Simulation summary

formula, symmetry, case, method, remark, calculated electronic band gap [eV], experiment
NaMgSb, P4/nmm, -, GW (G0W0@LDA), -, 1.63, -
Lu2GaScO6, P-6m2, -, r2SCANh, -, 4.43, -
double perovskite Ba2CaWO6, Fm-3m, "(001) plane strained biaxially by +1.6%, remaining dimensions unchanged", HSE06@PBE, -, 4.52, "unstrained Ba2CaWO6 (I4/m): optical gap = 3.6 eV (at room temperature, from the onset of optical absorption)"
SnSi3O8, C2/m, -, DFT (PBE), -, 3.21, -
TaVSe5, I4mm, -, HSE06 hybrid DFT, -, 0.00, -
Hg3Cd3STe5, Pmmm, at 6 GPa, r2SCAN+SOC, -, 0.00, -
In2GaAlN4, I-4, -, HSE06@PBE, -, 2.04, -
Mo2SSe3, P-3m1, -0.8% biaxial strain in the (0001) plane, GFN1-xTB (tight binding), doubtful: it relaxed to a cell whose proportions differ from the given one's by over 8%, 0.93, -
GaAlAs2, P3m1, -, DFT (PBEsol), -, 0.81, -
SiC7, P-43m, -, DFT (PBE), -, 2.69, -
CdI2-type MgBr2, -, -, HSE06@PBE, -, 5.55, band gap = 8.2 eV
Te, Pm-3m, initial space group C2/m, HSE06 hybrid DFT, -, 0.00, Te (trigonal): band gap = 0.32 eV (low (cryogenic) temperature)
RbGaO2, Fd-3m, at 5 GPa, WC, -, 2.52, -
GeSi3O8, Pmmm, -, PBE+D3(BJ), -, 3.96, -
Bi2AlFeO6, R3, under uniaxial strain of -1.5% in the [0001] direction, DFT (PBEsol), not the ground state, 0.71, -
LaLuO3, P3m1, under biaxial strain of +0.8% in the (0001) plane, DFT (PBEsol), -, 4.10, "unstrained LaLuO3 (perovskite, Pnma): optical gap = 5.6 eV"
La2Ta2O9, C2/m, -, DFT-LDA, -, 0.00, -
AlI3, -, 2D slab, DFT-LDA, -, 2.28, -
LiPNF, R3m, on the lattice of LiAsNF, DFT-LDA, -, 0.65, -
rocksalt SnSb, -, under biaxial strain of +0.8% in the (001) plane, LDA (VWN), -, 0.00, "unstrained SnSb (alloy, R-3m): band gap = 0 eV (metallic, no gap)"
Li2O, Pn-3m, -, r2SCAN meta-GGA, -, 3.19, Li2O (Fm-3m): band gap = 8.0 eV (single crystal)
RhCoPt2, C2/m, -, DFT (PBE), -, 0.00, -
4H-SiC, -, under biaxial strain of +0.5% in the (10-10) plane, GFN1-xTB (tight binding), -, 2.37, "unstrained SiC (4H, P63mc): band gap = 3.3 eV (approximate)"
beta-Si3N4, -, -, DFT (PBE), -, 4.31, Si3N4 (amorphous): band gap = 5.0 eV (stoichiometric)
Sr3PCl3, Pm-3m, -, r2SCAN meta-GGA, -, 1.94, -
Sc2Mg, P6_3/mmc, -, DFT-LDA, -, 0.00, -
GaFeO3, R-3, -, DFT (PBEsol), doubtful, 0.68, "GaFeO3 (Pna21): band gap = 2.7 eV (approximate value, photocatalyst sample)"
In2Ga2Se3Te, P3m1, -, PBE+D4, -, 0.00, -
GaNbO2Se2, Cmmm, -, revPBE, -, 0.00, -
InAlN2, P3m1, -, GW (G0W0@PBEsol), -, 1.92, "Al0.5In0.5N (alloy, wurtzite, P63mc): optical gap = 2.56 eV (film, sputtered on sapphire, degenerate n-type 10^20-10^21 cm-3, Burstein-Moss shifted)"
MoSeTe, C2/m, -, BLYP, -, 0.74, -
LaIr3Si2, P6/mmm, at 7.5 GPa, DFT-LDA, -, 0.00, -